Nb1 Si4 W1 (Cmme) by SCAN -> electronic DOS in a window of about ±0.4 eV centered on the Fermi energy 0.245 states/eV per atom
NbZr2O6 (P-3m1), +1.2% biaxial strain in the (0001) plane by PET-OMat-S (machine-learned potential) -> strain energy per atom 2.828 meV atom⁻¹, average in-plane stress (tensile positive) 3.405 GPa
high quartz (SiO₂) by PBE -> theoretical lowest direct band-gap energy E_dir 6.147 eV; vs observed: SiO2 (P42/mnm): optical gap 8.75 eV (single crystal, 290 K, optical absorption threshold)
Mo1 Se4 W1, isolated sheet by GFN1-xTB (tight binding) (remark: without LO-TO splitting) -> highest phonon wavenumber at q = 0 (without LO–TO splitting) 309 cm^-1
S2 Se2 Te1 Zn5 (I4̄m2), +2% strain applied along the [001] axis by Stillinger-Weber (force field) -> volume per atom 23 A^3/atom
Mo2 Ta2 W1 (Fmmm), +1.6% strain along the [001] axis, no transverse cell relaxation by PBEsol -> electronic DOS in a window of about ±0.2 eV centered on the Fermi energy 0.562 states/eV per atom, strain energy per atom 4.808 meV atom⁻¹, σ_uniaxial (tensile > 0) 6.000 GPa
BiFeO3 (R3c), spins ferromagnetic by PBEsol -> volume per atom 11 A^3/atom; vs observed: BiFeO3 (R3c): volume 12.46 Å³/atom (298 K, diffraction)
Ag1 Al1 Ru1 Ta1 (F4̄3m) by PET-OMAD-S (machine-learned potential) -> volume per atom 15 A^3/atom
Pb2 Si2 Sr1 (P3̄m1) by MACE-MPA-0 (machine-learned potential) -> C11 57.15 GPa, C12 56.38 GPa, C13 30.47 GPa, C33 49.74 GPa, C44 24.39 GPa
Hf1 Pd1 (Cmcm), at the lattice parameters of HfAl by PBE -> electronic DOS in a window of about ±0.2 eV centered on the Fermi energy 0.589 states/eV per atom, Fermi-surface average of v_F 3.305 10⁵ m/s
C2 Pb1 Si1 (P3m1) by PBE -> a 3.407 Å, c 5.710 Å, density 7.503 g cm⁻³, mean nearest-neighbour (NN) spacing 1.987 Å, minimum first-shell distance around Pb 2.196 Å, d_max from Pb to its first coordination shell 2.326 Å
Ir2 Ni1 Pt1 (P3m1) by PBEsol -> formation enthalpy 0.1 eV/atom
chalcopyrite ZnGeAs₂ (I4̄2d) by r2SCAN -> C33 111.7 GPa, C44 57.83 GPa, Poisson's ratio (Hill) 0.241, longitudinal wave velocity of the polycrystalline aggregate 4.957 km s⁻¹, polycrystalline transverse sound velocity 2.897 km s⁻¹, elastic-constant Debye temperature T_D 339.0 K; vs observed: transverse speed of sound 2.73 km/s, Debye temperature 263 K (from elastic constants)
C3 Hf1 Ti2 (C2/m) by PET-MAD-S 1.6 (machine-learned potential) -> incompressibility 226 GPa
Hf2 Mg3 O7 (Cmc2₁), (001) in-plane biaxial strain of +3% by vdW-DF-C09 -> theoretical lowest direct band-gap energy E_dir 3.843 eV
FeCo2Si (Fm-3m), -0.5% biaxial strain in the (001) plane by PBE -> net magnetic moment μ 1.4 μB/atom; vs observed: unstrained FeCo2Si (L2_1, Fm-3m): saturation moment per atom 1.5 μB (5 K, bulk, prepared at 1000 C)